When WP2 (Cmc21) is calculated with GGA-PBEsol, the a is 3.149 Å, the unit-cell edge length b is 11.13 Å, the c-axis length is 4.954 Å, the D_calc is 9.399 g/cm³, the mean nearest-neighbour distance is 2.265 Å and the minimum atomic pair distance r_min is 2.161 Å. Measurements on it find a = 3.165, b = 11.16, c = 4.973 Å (diffraction, on the paper's own axes) and a density of 9.17 g/cm³ (MoP2 type). We ran r2SCAN meta-GGA on Si_B (site 1 of 4) in trigonal AlBN2 (P3m1) (doped with 8.33% silicon) and found that its a is 2.865 Å, its c-axis length is 18.71 Å, its average of the 4 shortest interatomic distances from the doping site is 1.829 Å and its change in average atomic volume is 1.885 %. We ran r2SCAN meta-GGA on trigonal Cd4Zn2S3Se3 (P3m1) and found that its a is 4.121 Å and its c-axis length is 20.46 Å. When As substituting for Se (site 1 of 4) in Mo3NbS4Se4 (P3m1) (1 in 12) is calculated with PBE+D3(BJ), the a is 3.253 Å, the c-axis length is 24.40 Å, the average of the 3 shortest interatomic distances from the doping site is 2.554 Å and the change in average atomic volume is -0.521 %. When monoclinic AlGa3PAs3 (Pm) is calculated with DFT-LDA, the a is 6.817 Å, the unit-cell edge length b is 3.935 Å, the c-axis length is 6.819 Å, the D_calc is 4.735 g/cm³, the mean nearest-neighbour distance is 2.390 Å and the average nearest-neighbor distance around Al (CN = 4) is 2.413 Å. When β-molybdenum disilicide (P6_222) is calculated with GGA-PBEsol, the a is 4.573 Å, the c-axis length is 6.563 Å, the D_calc is 6.377 g/cm³, the mean nearest-neighbour distance is 2.550 Å and the minimum atomic pair distance r_min is 2.545 Å. Measurements on it find a = 4.602, c = 6.57 Å (powder XRD) and a density of 6.32 g/cm³ (β, CrSi2 type). We ran r2SCAN meta-GGA on Ba_Y (site 1 of 3) in rhombohedral Y3ScO6 (R3) (1/9 substitution) and found that its a is 5.739 Å, its c-axis length is 14.83 Å, its average of the 6 shortest interatomic distances from the doping site is 2.654 Å and its change in average atomic volume is 2.331 %. We ran GGA-PBE on monoclinic Co4NiSi10 (C2/m) and found that its a is 12.58 Å, its unit-cell edge length b is 3.797 Å, its c-axis length is 9.307 Å and its interaxial angle β in the conventional cell is 119.6 °. We ran GGA-PBEsol on Br_Te (site 3 of 3) in monoclinic SnPtS2Te2 (Cm) (1/8 substitution) and found that its a is 13.04 Å, its unit-cell edge length b is 7.637 Å, its c-axis length is 7.736 Å, its average of the 3 shortest interatomic distances from the doping site is 2.851 Å and its change in average atomic volume is -0.546 %. We ran GGA-PBEsol on N substituting for C in Ti4Al2BC (P-3m1) (1 in 4) and found that its a is 3.069 Å, its c-axis length is 13.77 Å, its average of the 6 shortest interatomic distances from the doping site is 2.086 Å and its change in average atomic volume is -0.701 %. When ZrTi3Nb2N6 (P4/mmm) is calculated with r2SCAN meta-GGA, the a is 3.096 Å and the c-axis length is 13.05 Å. We ran r2SCAN meta-GGA on Sn_Sb (next to 1 Al and 3 In) in trigonal In2AlAsSb2 (P3m1) (1/8 substitution) and found that its a is 4.402 Å, its c-axis length is 11.03 Å, its average of the 4 shortest interatomic distances from the doping site is 2.725 Å and its change in average atomic volume is -0.281 %.